GW (G0W0 from HSE06) run on Rb2MnF6 [P63mc], spins ferromagnetic finished: theoretical band gap Eg = 8.30 eV
rVV10 run on nitrosyl chloride (NOCl) [Pnma] finished: theoretical min. direct gap = 1.544 eV
HSE06+D3(BJ) run on C28H24N2O4S4 [P-1] finished: electron effective mass m* = 2.10 m_e
evGW0@r2SCAN run on CdH12TeO9 [R3], in the unit cell of MgH12TeO9 finished: theoretical min. direct gap = 6.910 eV
MACE-MPA-0 (machine-learned potential) run on NiTa2As [P21/m], +1% equibiaxial strain in (100) finished: strain energy per atom = 3.471 meV atom⁻¹, ⟨σ∥⟩ (tension positive) = 3.640 GPa
r²SCAN run on Ni2Pt2Pd3Fe3 [Pm] finished: density of electronic states g(E) within roughly 0.2 eV on either side of the Fermi level = 0.744 states/eV per atom, DOS spin polarization near EF = -58.37 %, maximum spin magnetic moment on a single atom = 3.244 μB
DFT-LDA run on germanium tetrabromide (GeBr4) [I-42m] finished: theoretical min. direct gap = 3.005 eV
MACE-MPA-0 (machine-learned potential) run on Al2In2PAs3 [Cmm2], +1.5% equibiaxial strain in (001) finished: average volume per atom = 25.8 Å3/atom
HSE run on Mg2Ta2O7 [Fd-3m] finished: average volume per atom = 12.0 Å3/atom
GGA-PBEsol run on HgPbTe2 [C2] finished: total energy with respect to the C2/m-ordered phase = 0.236 meV atom⁻¹
vdW-DF-C09 run on Co3Ru2Si10 [R-3m], pressure: 10 GPa finished: density of electronic states g(E) within roughly 0.4 eV on either side of the Fermi level = 0.366 states/eV per atom
SCAN run on silicon telluride (Si2Te3) [P-31m], +2.25% [1-100]/[11-20] shear strain finished: theoretical band gap Eg = 0.00 eV [observed: unstrained Si2Te3 (P-31c): band gap 2.2 eV]
GGA-PBEsol run on C15 Ni2Pu finished: lowest zone-center optical phonon frequency (negative if imaginary) = 92.92 cm^-1
HSE run on NiCo2W [P4/mmm] (remark: doubtful: it includes the strain energy of another functional's geometry) finished: ΔEf = 0.45 eV atom⁻¹
PBEsol+DMFT run on Mn2Ni3 [R-3m], -2.4% biaxial strain in the (10-10) plane finished: theoretical band gap Eg = 0.00 eV
GGA-PBEsol run on sulvanite Cu3NbTe4 finished: density = 6.546 g/cm3, nearest-neighbor distance averaged over all atoms = 2.590 Å, lattice constant a = 5.862 Å, avg. NN distance at the Cu site (6 neighbors) = 2.697 Å [observed: a = 5.922 Å (powder, X-ray diffraction)]